At the PBE level, the Pd<sub>2</sub>PtFe<sub>3</sub>(1 1 0) surface (space group No. 123) (3.8 Å film) shows a mean distance to the nearest neighbour of 2.550 Å, a distance between the film's outermost nuclei of 1.940 Å and a shortest distance between two atoms of 2.482 Å. According to r2SCAN, Y substituting for La (8-fold site) in La<sub>5</sub>Sb<sub>3</sub> (space group No. 193) (1 in 20) has a density of states within about 0.4 eV of the Fermi level of 0.935 states/eV per atom. According to LDA, a neutral O monovacancy (site 2 of 2) in Au<sub>4</sub>LaRbO<sub>8</sub> (space group No. 82) (28-atom cell, from the pure elements) (remark: doubtful: it includes the strain energy of another functional's geometry) has a formation energy of 2.49 eV. At the PBE0 level, Al<sub>2</sub>CO (space group No. 187) shows a computed widest gap near the Fermi level of 3.776 eV and a computed gap between filled and empty levels of 3.776 eV. At the PBE level, a (001) film of CsCl (about 11 Å thick, with Tl for the outermost Cs) shows a mean distance to the nearest neighbour of 3.268 Å, a height between the outermost atoms of 6.659 Å and a distance from a replaced site to the nearest atom of the rest of the film of 3.207 Å. At the PET-OMat-S (machine-learned potential) level, the ordered In<sub>0.5</sub>Ga<sub>0.5</sub>As(11-20) surface (space group No. 156) (4.1 Å film) shows a surface energy of 0.35 J/m2. According to PBEsol, the (11-20) AlGaIn2O6 surface (space group R-3) (7.9 Å slab) has an electron affinity of 5.15 eV. When Al (Fm-3m) is measured, the density is 2.7 g/cm³ (cast). At the r2SCAN level, dhcp Al shows a lattice constant a of 2.809 Å, a lattice constant c of 9.314 Å, a density of 2.817 g/cm³, a mean distance to the nearest neighbour of 2.809 Å and a shortest distance between two atoms of 2.809 Å. At the PBEsol level, FeMnVTi (space group No. 99) shows a lattice constant a of 2.872 Å, a lattice constant c of 5.771 Å, a density of 7.313 g/cm³, a mean distance to the nearest neighbour of 2.470 Å and a shortest distance between two atoms of 2.440 Å. Experimentally, HgTe (F-43m) has a longitudinal speed of sound of 2.76 km/s (298 K) and a Debye temperature of 142 K (zinc blende, from elastic constants). According to Stillinger-Weber (force field), HgTe (space group No. 216) has a longitudinal speed of sound in a polycrystal of 2.759 km/s, a transverse speed of sound in a polycrystal of 1.336 km/s and an elastic Debye temperature of 138.3 K. In experiments on CdSe (wurtzite, P63mc), the electron affinity is 4.95 eV (300 K). At the HSE06@PBE level, a (10-10) slab of cadmoselite (CdSe) (11.2 Å film) shows an electron affinity of 4.28 eV. At the revTPSS level, the (100) surface of BiAlO3 (space group C2/m) (11.8 Å film) (remark: doubtful: it includes the strain energy of another functional's geometry) shows a surface energy of 0.17 J/m2. According to PBE, the Mg<sub>3</sub>O<sub>2</sub>Se(11-20) surface (space group No. 164) (5.0 Å film) has a mean distance to the nearest neighbour of 2.168 Å, a distance between the film's outermost nuclei of 4.326 Å and a shortest distance between two atoms of 2.009 Å. Measurements on TaGe2 (P6222) find a volume of 15.79 Å³/atom (diffraction). At the PET-OMAD-S (machine-learned potential) level, C40 TaGe<sub>2</sub> shows a volume of 15.8 Å³/atom. According to rVV10, a sheet of CrOCl (space group Pmmn) (2 layers) has an ionization energy of 5.87 eV. According to PET-MAD-S 1.6 (machine-learned potential), a neutral C monovacancy (next to 3 Hf and 3 Ta) in TaHf<sub>2</sub>C<sub>3</sub> (space group No. 164) (24-atom cell, from the pure elements) has a formation energy of 1.51 eV.